{"formula": "Cd2Ir", "sg": "No. 225", "xc": "PET-OMAD-S (machine-learned potential)", "G_VRH [GPa]": 17.85, "aggregate Young's modulus Y (VRH) [GPa]": 50.87, "c11 [GPa]": 135.4, "c12 [GPa]": 102.0, "c44 [GPa]": 18.63, "Poisson's ratio (Voigt–Reuss–Hill average)": 0.425}
{"formula": "body-centered cubic niobium", "case": "+0.75% uniaxial strain along [001]", "lab value": "unstrained Nb (Im-3m): volume = 18.07 Å³/atom (diffraction)", "xc": "MEAM (force field)", "volume per atom [Å^3/atom]": 18.0}
{"formula": "gamma'-molybdenum monocarbide", "case": "at 8 GPa", "xc": "DFT-r2SCAN", "lowest zone-centre optic mode frequency (negative when imaginary) [cm^-1]": 152.0}
{"formula": "OSTi", "sg": "No. 18", "xc": "rVV10", "remark": "without LO-TO splitting", "maximum zone-center phonon frequency (no LO-TO splitting) [cm^-1]": 555}
{"formula": "Bi4S3Sb2", "sg": "No. 164", "xc": "DFT (LDA)", "volume per atom [Å^3/atom]": 26.8}
{"formula": "hexagonal WO3", "sg": "P6/mmm", "lab value": "WO3 (P21/c): formation enthalpy = -200.84 kcal/mol (298 K)", "xc": "SOGGA", "E_form [eV per atom]": -2.12}
{"formula": "MgNbZn2", "sg": "No. 225", "xc": "PBEsol+DMFT", "calculated VBM–CBM gap [eV]": 0.00}
{"formula": "Ba2CaCl6", "sg": "No. 189", "xc": "PBE0-1/3+SOC", "volume per atom [Å^3/atom]": 26.7}
{"formula": "BrCl3Cs2Sn", "sg": "No. 107", "xc": "DFT-PBEsol", "volume per atom [Å^3/atom]": 37.9}
{"formula": "CdCu2S2SiTe2", "sg": "No. 42", "xc": "PET-OMat-S (machine-learned potential)", "remark": "without LO-TO splitting", "maximum zone-center phonon frequency (no LO-TO splitting) [cm^-1]": 416}
{"formula": "Ag3Nb8Pd", "sg": "No. 12", "xc": "r2SCAN+SOC", "volume per atom [Å^3/atom]": 17.4}
{"formula": "As2PSc6Se3", "sg": "No. 12", "xc": "HSE03", "volume per atom [Å^3/atom]": 19.9}
{"formula": "AlLuO6W", "sg": "No. 149", "xc": "AM05", "average ε∞": 4.705, "n∞ (orientational average)": 2.169, "extraordinary minus ordinary refractive index": -0.098}
{"formula": "SrAlGa4", "sg": "P6/mmm", "xc": "HISS", "calculated VBM–CBM gap [eV]": 0.00}
{"formula": "AlCu2Sc3", "sg": "No. 123", "xc": "DFT-PBEsol", "volume per atom [Å^3/atom]": 17.3}
{"formula": "AgCo3Ru2", "sg": "No. 123", "xc": "DFT-PBEsol", "remark": "doubtful", "net magnetization [μB per atom]": 0.09}